Calculations on CoZrP2 (space group No. 129) (uniaxial [001] strain of +3%, laterally clamped) with MACE-MPA-0 (machine-learned potential) yield an energy relative to the unstrained cell of 8.026 meV/atom and a uniaxial stress, positive in tension of 6.100 GPa.

With r²SCAN, we obtain for ScTaO4 (space group No. 36) a lattice constant a of 3.733 Å, a lattice constant b of 15.64 Å, a lattice constant c of 5.219 Å, a density of 6.317 g/cm³, a mean distance to the nearest neighbour of 1.957 Å and a shortest distance from Sc to its first shell of neighbours of 2.076 Å.

Calculations on CaF2 (space group Fm-3m) (-0.5% uniaxial strain along [001]) with PBE+D3(BJ) yield a lowest optical phonon at the zone centre (negative if imaginary) of 248.1 cm⁻¹.

With GFN1-xTB (tight binding), we obtain for hexagonal InN an elastic constant C44 of 22.85 GPa, a Poisson's ratio (Hill average) of 0.335, a Vickers hardness (empirical estimate) of 4.311 GPa, a longitudinal speed of sound in a polycrystal of 4.325 km/s, a transverse speed of sound in a polycrystal of 2.156 km/s and an elastic Debye temperature of 277.9 K. When it is measured, the Vickers hardness is 11.2 GPa and the Debye temperature is 660 K (calorimetric, fit over narrow temperature range, heat capacity Debye fit). When InN (P63mc) is measured, the C44 is 55 GPa (film, grazing-incidence inelastic x-ray scattering).

With GLLB-SC, we obtain for MgZn2S2Se (space group Imm2) a mean electron effective mass of 0.21 m_e.

With PW91, we obtain for AuAg2Sn (space group No. 187) a volume of 22.7 Å³/atom.

With LDA, we obtain for Cs2SnF6 (space group No. 164) (remark: doubtful: it includes the strain energy of another functional's geometry) a formation energy of -2.97 eV/atom.

Calculations on TiCoSi (space group No. 189) (under uniaxial strain of +1.5% in the [0001] direction) with optB88-vdW yield a density of states within about 0.2 eV of the Fermi level of 0.687 states/eV per atom.

With PBEsol, we obtain for MgZn2Te3 (space group No. 156) a hole mass (harmonic mean over directions) of 0.263 m_e.

With SevenNet-l3i5 (machine-learned potential), we obtain for HfZrTiN3 (space group No. 107) (biaxially strained by +2.25% in the (100) plane, cell otherwise fixed) an energy relative to the unstrained cell of 19.34 meV/atom and a mean in-plane stress, positive in tension of 11.68 GPa.

With LDA, we obtain for ScAl3C3 (space group P63/mmc) (+1% uniaxial strain along [0001]) a volume of 11.2 Å³/atom. Measurements on unstrained ScAl3C3 (P63/mmc) find a volume of 11.68 Å³/atom (diffraction).

With PBE+U, we obtain for Cs4Fe2O5 (space group C2/c) a net magnetic moment of 0.00 μB/atom.

With LDA, we obtain for Fe3CoPtNi (space group No. 156) (remark: doubtful) a density of states within about 0.2 eV of the Fermi level of 1.165 states/eV per atom and a spin polarisation near the Fermi level of 10.89 %.

Calculations on NaGaS2 (space group No. 140) with PBEsol yield a lowest optical phonon at the zone centre (negative if imaginary) of 78.92 cm⁻¹.

With PBE, we obtain for Sc2InGaO6 (space group No. 8) (Cm chemical order, 57% hetero-pairs) a density of 4.699 g/cm³ and a mean distance to the nearest neighbour of 1.963 Å.

Calculations on Al3PAsSb (space group P3m1) (+2% uniaxial strain along [11-20]) with PBE yield a lowest optical phonon at the zone centre (negative if imaginary) of 54.12 cm⁻¹.

With r2SCAN+D3(BJ), we obtain for SeS2 (space group No. 5) a volume of 25.7 Å³/atom.

With r²SCAN, we obtain for GeSiO4 (space group Imm2) (at 5 GPa) (remark: doubtful) a hole mass (harmonic mean over directions) of 1.984 m_e.

With PBEsol, we obtain for Cd2STe (space group P3m1) (+1.5% biaxial strain in the (0001) plane) an energy relative to the unstrained cell of 2.902 meV/atom and a mean in-plane stress, positive in tension of 1.157 GPa.

With PBE, we obtain for ScAlO3 (space group No. 146) (R3 chemical order, 71% hetero-pairs) a computed band gap of 4.57 eV.

With PBE+D3(BJ), we obtain for alpha-CsCl (space group Pm-3m) a volume of 35.2 Å³/atom. In experiments on it, the volume is 35.04 Å³/atom (diffraction).

With GFN1-xTB (tight binding), we obtain for TaMo3Se8 (space group No. 187) (biaxially strained by +0.8% in the (0001) plane) a volume of 20.1 Å³/atom.

Calculations on Hf3SnO8 (space group No. 25) (under uniaxial strain of -1% in the [100] direction) with PET-OMAD-S (machine-learned potential) yield an energy relative to the unstrained cell of 0.715 meV/atom and a uniaxial stress, positive in tension of -2.097 GPa.

Calculations on Co3NiSi8 (space group No. 12) with PBE yield a volume of 12.9 Å³/atom.

With PBE, we obtain for FeCoNi (space group No. 107) (biaxially strained by +1% in the (100) plane) a volume of 11.3 Å³/atom.

Calculations on h-ScN (space group No. 194) (initially wurtzite) with PBE yield a formation energy of -1.82 eV/atom. In the lab, ScN (Fm-3m) shows a formation enthalpy of -285 kJ/mol, or -1.48 eV/atom (298 K).

With r²SCAN, we obtain for ZrTi3Nb2N6 (space group No. 123) (under uniaxial strain of +4.5% in the [100] direction) a volume of 10.6 Å³/atom.

With HSE06@PBE, we obtain for Ge5SiN8 (space group No. 166) (biaxially strained by +1% in the (0001) plane) a computed band gap of 3.36 eV.

Calculations on Pt3Se4Te2 (space group No. 156) with rVV10 yield a volume of 23.2 Å³/atom.

Calculations on Sn2Pd3Ge (space group No. 166) with PBEsol yield a density of states within about 0.2 eV of the Fermi level of 0.401 states/eV per atom.

Calculations on Li2Ga2SSe3 (space group No. 156) with PBE+D3(BJ) yield a volume of 19.9 Å³/atom.

Calculations on GaSbP2 (space group No. 115) (at 1.5 GPa) with WC yield a density of states at the Fermi level of 0.484 states/eV per atom and a mean Fermi velocity of 5.617 10⁵ m/s.